{"formula": "AlB2N3", "sg": "P63mc", "xc": "HSE", "strong optical absorption onset E_onset at 10 μm⁻¹ [eV]": 6.981, "spectral reflectance at 589 nm [%]": 12.36, "optical constant n at 589 nm": 2.085, "Im(ñ) at 589 nm": 0.000, "optical constant n at 193 nm": 2.493, "Im(ñ) at 193 nm": 0.000}
{"formula": "monoclinic BiO7SbSi2", "sg": "C2", "xc": "GGA-PBEsol", "strong optical absorption onset E_onset at 10 μm⁻¹ [eV]": 3.744, "spectral reflectance at 589 nm [%]": 15.02, "optical constant n at 589 nm": 2.265, "Im(ñ) at 589 nm": 0.004, "optical constant n at 193 nm": 2.075, "Im(ñ) at 193 nm": 1.275}
{"formula": "triclinic Au2BaS3SeSi", "sg": "P1", "case": "with the lattice vectors of BaAg2SiS3Se", "xc": "r²SCAN", "strong optical absorption onset E_onset at 10 μm⁻¹ [eV]": 2.422, "spectral reflectance at 589 nm [%]": 26.40, "optical constant n at 589 nm": 3.101, "Im(ñ) at 589 nm": 0.188, "optical constant n at 193 nm": 2.182, "Im(ñ) at 193 nm": 1.686}
{"formula": "LuNbO4", "sg": "I41/amd", "xc": "r²SCAN", "strong optical absorption onset E_onset at 10 μm⁻¹ [eV]": 5.340, "spectral reflectance at 589 nm [%]": 12.72, "optical constant n at 589 nm": 2.109, "Im(ñ) at 589 nm": 0.000, "optical constant n at 193 nm": 2.359, "Im(ñ) at 193 nm": 0.809}
{"formula": "rhombohedral Cl6CsI", "sg": "R-3", "xc": "HSE", "strong optical absorption onset E_onset at 10 μm⁻¹ [eV]": 3.337, "spectral reflectance at 589 nm [%]": 13.35, "optical constant n at 589 nm": 2.151, "Im(ñ) at 589 nm": 0.000, "optical constant n at 193 nm": 0.289, "Im(ñ) at 193 nm": 1.709}
{"formula": "rhombohedral CaF6Ni", "sg": "R-3", "case": "+1.2% (11-20) biaxial strain", "xc": "r²SCAN", "strong optical absorption onset E_onset at 10 μm⁻¹ [eV]": 2.891, "spectral reflectance at 589 nm [%]": 12.12, "optical constant n at 589 nm": 2.068, "Im(ñ) at 589 nm": 0.002, "optical constant n at 193 nm": 0.041, "Im(ñ) at 193 nm": 0.388}
{"formula": "ZnMoO4", "sg": "P2/c", "xc": "r²SCAN", "strong optical absorption onset E_onset at 10 μm⁻¹ [eV]": 3.161, "spectral reflectance at 589 nm [%]": 21.60, "optical constant n at 589 nm": 2.737, "Im(ñ) at 589 nm": 0.000, "optical constant n at 193 nm": 1.920}
{"formula": "triclinic NaO4Se", "sg": "P-1", "case": "with the lattice vectors of NaSO4", "xc": "r²SCAN", "strong optical absorption onset E_onset at 10 μm⁻¹ [eV]": 5.089, "spectral reflectance at 589 nm [%]": 8.180, "optical constant n at 589 nm": 1.801, "Im(ñ) at 589 nm": 0.000, "optical constant n at 193 nm": 1.978, "Im(ñ) at 193 nm": 0.594}
{"formula": "trigonal BeGeNa2P2", "sg": "P3m1", "case": "with the lattice vectors of Na2BeGeAs2", "xc": "GGA-PBEsol", "strong optical absorption onset E_onset at 10 μm⁻¹ [eV]": 1.676, "spectral reflectance at 589 nm [%]": 40.59, "optical constant n at 589 nm": 4.183, "Im(ñ) at 589 nm": 1.139, "optical constant n at 193 nm": 1.233, "Im(ñ) at 193 nm": 2.376}
{"formula": "monoclinic LiHSe (lithium hydroselenide)", "sg": "Cc", "xc": "B3PW91", "strong optical absorption onset E_onset at 10 μm⁻¹ [eV]": 5.438, "spectral reflectance at 589 nm [%]": 10.31, "optical constant n at 589 nm": 1.946, "Im(ñ) at 589 nm": 0.000, "optical constant n at 193 nm": 2.765, "Im(ñ) at 193 nm": 0.449}
{"formula": "tetragonal LiNaRaSe4Sn", "sg": "I-4", "case": "-2.4% (001) biaxial strain", "xc": "mTASK", "strong optical absorption onset E_onset at 10 μm⁻¹ [eV]": 3.827, "spectral reflectance at 589 nm [%]": 12.59, "optical constant n at 589 nm": 2.100, "Im(ñ) at 589 nm": 0.000, "optical constant n at 193 nm": 2.541, "Im(ñ) at 193 nm": 0.957}
{"formula": "CaLa2HfO6", "sg": "R-3", "xc": "r²SCAN", "strong optical absorption onset E_onset at 10 μm⁻¹ [eV]": 5.285, "spectral reflectance at 589 nm [%]": 12.68, "optical constant n at 589 nm": 2.106, "Im(ñ) at 589 nm": 0.000, "optical constant n at 193 nm": 2.509, "Im(ñ) at 193 nm": 1.014}
{"formula": "trigonal Cd6S7SeSn2", "sg": "P3m1", "xc": "GGA-PBEsol", "strong optical absorption onset E_onset at 10 μm⁻¹ [eV]": 1.640, "spectral reflectance at 589 nm [%]": 21.82, "optical constant n at 589 nm": 2.667, "Im(ñ) at 589 nm": 0.445, "optical constant n at 193 nm": 2.054, "Im(ñ) at 193 nm": 1.655}
{"formula": "2H-tungsten telluride", "case": "uniaxial strain ε = +0.75% along [11-20]", "xc": "rev-vdW-DF2", "remark": "doubtful", "strong optical absorption onset E_onset at 10 μm⁻¹ [eV]": 1.369}
{"formula": "monoclinic CuF6GaK", "sg": "C2", "xc": "HSE", "strong optical absorption onset E_onset at 10 μm⁻¹ [eV]": 8.127, "spectral reflectance at 589 nm [%]": 2.308, "optical constant n at 589 nm": 1.358, "Im(ñ) at 589 nm": 0.000, "optical constant n at 193 nm": 1.430, "Im(ñ) at 193 nm": 0.000}
{"formula": "cubic ClLi6O5P", "sg": "F-43m", "xc": "BEEF-vdW", "strong optical absorption onset E_onset at 10 μm⁻¹ [eV]": 6.767, "spectral reflectance at 589 nm [%]": 6.484, "optical constant n at 589 nm": 1.683, "Im(ñ) at 589 nm": 0.000, "optical constant n at 193 nm": 2.047, "Im(ñ) at 193 nm": 0.112}
{"formula": "rhombohedral LaOSi", "sg": "R-3m", "xc": "GGA-PBEsol", "strong optical absorption onset E_onset at 10 μm⁻¹ [eV]": 1.361, "spectral reflectance at 589 nm [%]": 38.36, "optical constant n at 589 nm": 3.796, "Im(ñ) at 589 nm": 1.278, "optical constant n at 193 nm": 1.688, "Im(ñ) at 193 nm": 1.928}
{"formula": "monoclinic Ag6Si2O7 (silver disilicate)", "sg": "P2/c", "case": "uniaxial strain ε = -1.5% along [010]", "xc": "GGA-PBEsol", "strong optical absorption onset E_onset at 10 μm⁻¹ [eV]": 1.709, "spectral reflectance at 589 nm [%]": 22.26, "optical constant n at 589 nm": 2.598, "Im(ñ) at 589 nm": 0.650, "optical constant n at 193 nm": 1.874, "Im(ñ) at 193 nm": 0.975}
{"formula": "monoclinic PtS3SeSn", "sg": "Pm", "xc": "evGW0@r2SCAN", "strong optical absorption onset E_onset at 10 μm⁻¹ [eV]": 2.416, "spectral reflectance at 589 nm [%]": 32.43, "optical constant n at 589 nm": 3.646, "Im(ñ) at 589 nm": 0.007, "optical constant n at 193 nm": 2.231, "Im(ñ) at 193 nm": 1.747}
{"formula": "cubic Li3AsO4 (trilithium arsenate)", "sg": "P-43n", "case": "-3% (001) biaxial strain", "xc": "r²SCAN", "strong optical absorption onset E_onset at 10 μm⁻¹ [eV]": 5.791, "spectral reflectance at 589 nm [%]": 7.361, "optical constant n at 589 nm": 1.745, "Im(ñ) at 589 nm": 0.000, "optical constant n at 193 nm": 2.115, "Im(ñ) at 193 nm": 0.301}
{"formula": "cubic Xe (xenon)", "sg": "Im-3m", "case": "under 0.5 GPa pressure", "xc": "rVV10", "strong optical absorption onset E_onset at 10 μm⁻¹ [eV]": 6.658, "spectral reflectance at 589 nm [%]": 7.288, "optical constant n at 589 nm": 1.740, "Im(ñ) at 589 nm": 0.000, "optical constant n at 193 nm": 2.251, "Im(ñ) at 193 nm": 0.126, "measured": "Xe (solid, Fm-3m) at ambient pressure: refractive index 1.49 (at 488 nm, 60 K)"}
{"formula": "orthorhombic Cd2SSe", "sg": "Pmc2_1", "xc": "HSE", "strong optical absorption onset E_onset at 10 μm⁻¹ [eV]": 3.522, "spectral reflectance at 589 nm [%]": 18.99, "optical constant n at 589 nm": 2.515, "Im(ñ) at 589 nm": 0.252, "optical constant n at 193 nm": 2.144, "Im(ñ) at 193 nm": 1.377, "measured": "Cd2SSe (alloy, P63mc): refractive index 2.35 (film, transmission)"}
{"formula": "tetragonal BeMnS2", "sg": "I-42d", "case": "under 1.5 GPa pressure", "xc": "r²SCAN", "strong optical absorption onset E_onset at 10 μm⁻¹ [eV]": 3.023, "spectral reflectance at 589 nm [%]": 20.43, "optical constant n at 589 nm": 2.650, "Im(ñ) at 589 nm": 0.000, "optical constant n at 193 nm": 2.398, "Im(ñ) at 193 nm": 1.335}
{"formula": "orthorhombic CsPbBr3", "sg": "Pnma", "case": "-2.4% uniaxial strain along [010]", "xc": "GGA-PBEsol", "strong optical absorption onset E_onset at 10 μm⁻¹ [eV]": 3.674, "spectral reflectance at 589 nm [%]": 15.72, "optical constant n at 589 nm": 2.314, "Im(ñ) at 589 nm": 0.000, "optical constant n at 193 nm": 1.134, "Im(ñ) at 193 nm": 0.896}
{"formula": "Rn", "sg": "Fm-3m", "xc": "HSE12+SOC", "strong optical absorption onset E_onset at 10 μm⁻¹ [eV]": 6.066, "spectral reflectance at 589 nm [%]": 6.183, "optical constant n at 589 nm": 1.662, "Im(ñ) at 589 nm": 0.000, "optical constant n at 193 nm": 2.103, "Im(ñ) at 193 nm": 0.198}
{"formula": "monoclinic Bi2FInO4", "sg": "C2/m", "xc": "HSE", "strong optical absorption onset E_onset at 10 μm⁻¹ [eV]": 4.401, "spectral reflectance at 589 nm [%]": 15.81, "optical constant n at 589 nm": 2.320, "Im(ñ) at 589 nm": 0.000, "optical constant n at 193 nm": 2.414, "Im(ñ) at 193 nm": 1.430}
{"formula": "tetragonal MnNa2S4Sn", "sg": "I-4", "case": "with the lattice vectors of Na2MnSnSe4", "xc": "HSE", "remark": "doubtful: the result may have an error that comes from the set-up or the analysis", "strong optical absorption onset E_onset at 10 μm⁻¹ [eV]": 2.832}
{"formula": "4H-zinc(II) sulfide", "sg": "P6_3mc", "case": "+0.5% (11-20) biaxial strain", "xc": "GGA-PBEsol", "strong optical absorption onset E_onset at 10 μm⁻¹ [eV]": 3.606, "spectral reflectance at 589 nm [%]": 22.57, "optical constant n at 589 nm": 2.809, "Im(ñ) at 589 nm": 0.029, "optical constant n at 193 nm": 2.277, "Im(ñ) at 193 nm": 2.152, "measured": "unstrained ZnS (phase not stated): refractive index 2.35 (visible to near-IR)"}
{"formula": "CaReF6", "sg": "R-3", "case": "-2.4% uniaxial strain along [0001]", "xc": "GGA-PBEsol", "remark": "doubtful: the cell may not be fully relaxed", "strong optical absorption onset E_onset at 10 μm⁻¹ [eV]": 5.688, "spectral reflectance at 589 nm [%]": 4.107, "optical constant n at 589 nm": 1.508, "optical constant n at 193 nm": 1.574, "Im(ñ) at 193 nm": 0.907}
{"formula": "orthorhombic CN2OSe2", "sg": "P2_12_12_1", "xc": "HSE06+D3(BJ)", "strong optical absorption onset E_onset at 10 μm⁻¹ [eV]": 2.478, "spectral reflectance at 589 nm [%]": 19.07, "optical constant n at 589 nm": 2.551, "Im(ñ) at 589 nm": 0.003, "optical constant n at 193 nm": 2.212, "Im(ñ) at 193 nm": 1.095}
{"formula": "trigonal PtS6Zr2", "sg": "P-31m", "case": "+2% (0001) biaxial strain", "xc": "M06-2X", "strong optical absorption onset E_onset at 10 μm⁻¹ [eV]": 4.587, "spectral reflectance at 589 nm [%]": 20.11, "optical constant n at 589 nm": 2.626, "Im(ñ) at 589 nm": 0.000, "optical constant n at 193 nm": 2.327, "Im(ñ) at 193 nm": 1.409}
{"formula": "cubic RbCdF3", "sg": "Pm-3m", "xc": "GGA-PBEsol", "strong optical absorption onset E_onset at 10 μm⁻¹ [eV]": 5.172, "spectral reflectance at 589 nm [%]": 5.243, "optical constant n at 589 nm": 1.594, "Im(ñ) at 589 nm": 0.000, "optical constant n at 193 nm": 1.769, "Im(ñ) at 193 nm": 0.511}